Calculated properties

With PBEsol+DMFT, we obtain for ScMnIr₄ (F4̄3m, No. 216) (remark: not the ground state) a maximum PM-phase persistent d-shell moment of 4.116 Bohr magnetons and a max. d-shell μ_inst of 4.190 Bohr magnetons.
With LDA, we obtain for Nb₆W (R3̄, No. 148) a D(E) averaged from about 0.2 eV below to about 0.2 eV above EF of 1.220 states/eV per atom.
With MACE-MPA-0 (machine-learned potential), we obtain for GaMnIr₂ (P4/mmm, No. 123) an elastic stiffness constant C44 of 133.1 GPa, a νH of 0.367, a longitudinal sound speed in the polycrystalline material of 4.732 km/s, a vt (polycrystal) of 2.171 km/s and a Debye temperature from elastic constants of 301.3 K.
Calculations on Ni7Ag (Fm-3m) with r2SCAN yield a net magnetization of 0.61 μB per atom.
Calculations on CsGeSbCl6 (P312) with evGW0@PBEsol yield a theoretical direct band gap of 5.010 eV.
With HSE06, we obtain for PuNTe (P4/nmm) (+2% biaxial strain in the (001) plane) a theoretical electronic band gap of 0.00 eV.
With optB88-vdW, we obtain for TaW₂Ti₄Mo₂ (C2/m, No. 12) a D(E) averaged from about 0.2 eV below to about 0.2 eV above EF of 1.251 states/eV per atom.
Calculations on AlGa₃N₄ (Amm2, No. 38) (constrained to the AlIn₃N₄ lattice) with r2SCAN yield a theoretical electronic band gap of 1.14 eV. Experiment gives AlGa3N4 (alloy, P63mc) a band gap of 3.95 eV (film, 106 nm, 300 K, spectroscopic ellipsometry).
With PBEsol+SOC, we obtain for TiPo (P6₃/mmc, No. 194) (remark: doubtful: it includes the strain energy of another functional's geometry) a formation energy per atom of 0.07 eV per atom.
Calculations on Mg₅Co₆Al (Immm, No. 71) with r2SCAN yield a net magnetization of 0.69 μB per atom.
Calculations on Pb₅S₃Se₂ (Immm, No. 71) with LDA (remark: doubtful: it includes the strain energy of another functional's geometry) yield a formation energy per atom of -0.56 eV per atom.
Calculations on IrPd₂ (I4/mmm, No. 139) with mBEEF yield a V/N of 14.2 A^3/atom.
Calculations on Pd₃NiSn₂Sb₆ (R3̄, No. 148) ((101̄0) plane strained biaxially by +0.5%) with PBEsol yield a D(E) averaged from about 0.4 eV below to about 0.4 eV above EF of 0.437 states/eV per atom, an elastic strain energy of 0.293 meV/atom and a mean biaxial stress (tension positive) of 0.448 GPa.
With PBEsol+SOC, we obtain for WCu7 (Fm-3m) a theoretical electronic band gap of 0.00 eV.
With MACE-MPA-0 (machine-learned potential), we obtain for CoLa₂C₂ (I4/mmm, No. 139) a formation energy per atom of -0.06 eV per atom.
Calculations on CIF₃ (Cmc2₁, No. 36) with HSE06+D3 (remark: doubtful: two programs disagree under rev-vdW-DF2) yield a V/N of 21.5 A^3/atom.